First-principles data

compound  space group  case  theory  remark  result  measured
C14H8S2  P21/c  -  r2SCAN+D3(BJ)  -  formation energy -0.02 eV per atom  -
WC-type NbN  -  strained +2.25% in shear between [1-100] and [0001]  PBEsol+DMFT  -  largest lasting moment of a d shell in the paramagnet 0.059 μB; largest instantaneous moment of a d shell 1.567 μB  -
L12 PdCu<sub>3</sub>  Pm-3m, no. 221  uniaxially strained by -3% along [111]  HSE  -  volume 12.6 Å³ per atom  unstrained PdCu3 (Pm-3m): volume 12.56 Å³/atom (diffraction)
W<sub>2</sub>PtCo<sub>2</sub>Si<sub>4</sub>  P3m1, no. 156  -  GGA-PBEsol  without LO-TO splitting  highest zone-center phonon 366 cm⁻¹  -
K<sub>2</sub>NiPbO<sub>4</sub>  P2/m, no. 10  ferromagnetic  HISS  -  largest spin moment on one atom 1.780 μB  -
C2N2Se  Cmce  at 2 GPa  HSE06+D3(BJ)  -  volume 17.8 Å³ per atom  C2N2Se (Pbca) at ambient pressure: volume 20.38 Å³/atom (diffraction)
La<sub>4</sub>As<sub>2</sub>SbBi  P2/m, no. 10  uniaxially strained by -2.4% along [100]  HSE  -  computed band gap 0.00 eV  -
MgFeIr2  Fm-3m  -  PBEsol+SOC  -  density of states within about 0.2 eV of the Fermi level 0.535 states/eV per atom; largest spin moment on one atom 3.051 μB; largest orbital moment on one atom, in size 0.115 μB  -
Fe3NiS6  R-3  -  r²SCAN  doubtful  formation energy -0.40 eV per atom  -
MgZnIn<sub>2</sub>  R-3m, no. 166  keeping the AgZnIn<sub>2</sub> lattice  v2-sregTM  doubtful: the k-mesh, or the interpolation on it, may be too coarse  density of states within about 0.2 eV of the Fermi level 0.307 states/eV per atom  -
Zr<sub>3</sub>TiC<sub>2</sub>In<sub>2</sub>  P3m1, no. 156  -  PET-MAD-S 1.6 (machine-learned potential)  without LO-TO splitting  highest zone-center phonon 561 cm⁻¹  -
V<sub>2</sub>MnRu<sub>3</sub>  P4/mmm, no. 123  -  PET-OMat-S (machine-learned potential)  not the ground state  lowest optical phonon at the zone centre (negative if imaginary) 100.4 cm⁻¹  -